Task: estimate the DFT (r2SCAN) result for Cu₄FeGe₂S₇ (space group C2, #5).
Answer: atomic volume 18.3 Å^3/atom

Task: estimate the DFT (PBE) result for eta-Ta2N3 (space group Pnma).
Answer: net magnetization 0.00 μB per atom

Q: What does DFT (r2SCAN) give for EuZnH₄ (space group P2₁/m, #11)?
A: The net magnetization is 1.17 μB per atom.

Q: What does DFT (r2SCAN) give for BaAcScHfO₆ (space group R3, #146)?
A: The E_f is -3.72 eV/atom.

Task: estimate the DFT (PBE) result for MnAg₂Au₂ (space group C2/m, #12).
Answer: atomic volume 17.2 Å^3/atom

Task: estimate the an optimally tuned hybrid (PBE-based) result for LiBePO₄ (space group I4̄, #82).
Answer: calculated energy difference ΔEg between the smallest direct and fundamental band gaps using the optimally tuned (OT) hybrid 0.49 eV, optimally tuned αSR 37.5 % and spread Ω of the Wannier function used in the optimal tuning 1.49 Å²

Task: estimate the DFT (r2SCAN) result for Eu3Ag2 (space group P4/mbm).
Answer: net magnetization 4.49 μB per atom

Q: What does DFT (r2SCAN) give for SrFeO₃ (space group R3̄m, #166)?
A: The energetic preference for ferromagnetism over the lowest-lying alternative ordering is 8 meV per magnetic atom.

Task: estimate the r2SCAN+U result for Sr₄MnO₅ (space group P2₁/m, #11).
Answer: E_f -2.77 eV/atom

Q: What does DFT (PBE) give for CaPb₂TeO₆ (space group P2₁/c, #14)?
A: The ρ_calc is 7.55 g cm⁻³, the formation energy ΔEcp relative to the most competing phases is 0 meV/atom and the cohesion energy is 4.43 eV/atom.
When CaPb2TeO6 (monoclinic) is measured, the density is 7.888 g/cm³ (X-ray density).

Task: estimate the r2SCAN+D3 result for CuScS₂ (space group P3m1, #156).
Answer: atomic volume 17.8 Å^3/atom
In the lab, it shows a volume of 18.40 Å³/atom (diffraction).

Task: estimate the DFT (r2SCAN) result for Li₂Dy₂O(PO₄)₂ (space group I4̄2m, #121).
Answer: E_f -2.96 eV/atom

Task: estimate the r2SCAN+D4 result for PNH3Br3 (space group C2/m).
Answer: ρ_calc 2.94 g cm⁻³

Q: What does r2SCAN+U give for Ca₂VO₄ (space group Pnma, #62)?
A: The atomic volume is 14.5 Å^3/atom.

Q: What does DFT (PBE) give for CuMnF6 (space group P-1)?
A: The atomic volume is 12.5 Å^3/atom.

Q: What does DFT (r2SCAN) give for Ca₃NpN₄ (space group I4/mmm, #139)?
A: The modulus of rigidity is 80.7 GPa and the modulus of elasticity in tension is 199 GPa.